Computed values

| Formula | Space group | Case | expt. | Theory | Remark | Result |
|---|---|---|---|---|---|---|
| rhombohedral Ga2TeSe | R3m, rhombohedral | - | - | MACE-MPA-0+D3(BJ) (machine-learned potential) | - | E_form -0.45 eV atom⁻¹ |
| tetragonal Cd2GeTe4 | I-4, tetragonal | - | - | DFT (r2SCAN) | without LO-TO splitting | highest optical phonon frequency at Γ 232 cm⁻¹ |
| orthorhombic Ca2ZnAl | Cmcm, orthorhombic | - | - | hybrid DFT (HSE06) | - | volume per atom 25.7 Å3/atom |
| trigonal SrSnTeO6 | P312, trigonal | - | - | DFT-LDA | - | conduction-band effective mass 0.41 mₑ |
| Cd2Ge2P3As | C2 | - | - | DFT (PBEsol) | - | Debye temperature from elastic constants 312.4 K |
| tetragonal WFe2ScN | P4/mmm, tetragonal | - | - | hybrid DFT (HSE06) | doubtful | E_form -0.04 eV atom⁻¹ |
| tetragonal K2O (dipotassium oxide) | P4_2/mnm, tetragonal | - | K2O (Fm-3m): volume 22.22 Å³/atom (diffraction) | DFT (PBEsol) | - | volume per atom 25.4 Å3/atom |
| orthorhombic Ta3Mn3Ir3Al2Tl | Imm2, orthorhombic | -1.5% biaxial strain in the (001) plane | - | DFT (PBEsol) | - | ΔE vs. the undeformed cell 7.675 meV atom⁻¹; mean in-plane stress (negative in compression) -5.623 GPa |
| TiCu2Al | Fm-3m | -3% uniaxial strain along [110] | - | SCAN | - | density of states within about 0.2 eV of the Fermi energy 0.389 states/eV per atom; average electron speed at the Fermi level 5.309 10⁵ m/s |
| monoclinic CsLiO2Cl | Cm, monoclinic | - | - | LAK | doubtful: it includes the strain energy of another functional's geometry | E_form -1.35 eV atom⁻¹ |
| hexagonal Rb2CdZnSb2 | P-6m2, hexagonal | - | - | PBEsol0 | - | theoretical bandgap 1.30 eV |
| ZrTi3N4 | Pmmm | - | - | r2SCAN+SOC | - | theoretical bandgap 0.00 eV |
| hexagonal In2GaAlO6 | P-6m2, hexagonal | - | - | DFT (PBEsol) | - | single-crystal elastic constant C33 298.1 GPa; single-crystal elastic constant C44 101.9 GPa; Poisson's ratio from the Hill-averaged bulk and shear moduli 0.311; longitudinal sound velocity vl (polycrystalline) 6.965 km/s; vt (polycrystal) 3.647 km/s; Debye temperature from elastic constants 541.9 K |
| orthorhombic Sc2HfN | Immm, orthorhombic | - | - | hybrid DFT (HSE06) | - | density of states within about 0.2 eV of the Fermi energy 0.466 states/eV per atom; average electron speed at the Fermi level 3.900 10⁵ m/s |
| tetragonal Y2Sc2CAs2 | I4/mmm, tetragonal | - | - | rVV10 | - | volume per atom 20.7 Å3/atom |
| tetragonal NiPt2Co | P4/mmm, tetragonal | - | - | OFR2 | - | theoretical bandgap 0.00 eV |